First-principles data

- rhombohedral PbSi$_6$C$_7$ (No. 160): MACE-MPA-0 (machine-learned potential) elastic stiffness c44 106.2 GPa, Voigt-Reuss-Hill Poisson ratio ν$_{VRH}$ 0.248, polycrystalline longitudinal sound velocity 8.960 km/s, isotropic aggregate V$_S$ 5.185 km/s, Θ$_D$ (elastic) 755.3 K
- trigonal TaNbCN (No. 156): PET-OMat-S (machine-learned potential) elastic stiffness c44 40.74 GPa
- β-Ge3N4 (P63/m): PET-OMAD-S (machine-learned potential) elastic stiffness c44 63.93 GPa, Voigt-Reuss-Hill Poisson ratio ν$_{VRH}$ 0.313, Vickers hardness (empirical model) 11.88 GPa, polycrystalline longitudinal sound velocity 7.414 km/s, isotropic aggregate V$_S$ 3.869 km/s, Θ$_D$ (elastic) 557.3 K; vs measured: Ge3N4 (Fd-3m): nanoindentation hardness = 31 GPa (polycrystal, nanoindentation)
- rhombohedral Si$_2$CN (No. 166): PET-MAD-S 1.6 (machine-learned potential) elastic stiffness c44 117.2 GPa, Voigt-Reuss-Hill Poisson ratio ν$_{VRH}$ 0.231, polycrystalline longitudinal sound velocity 10.35 km/s, isotropic aggregate V$_S$ 6.121 km/s, Θ$_D$ (elastic) 983.0 K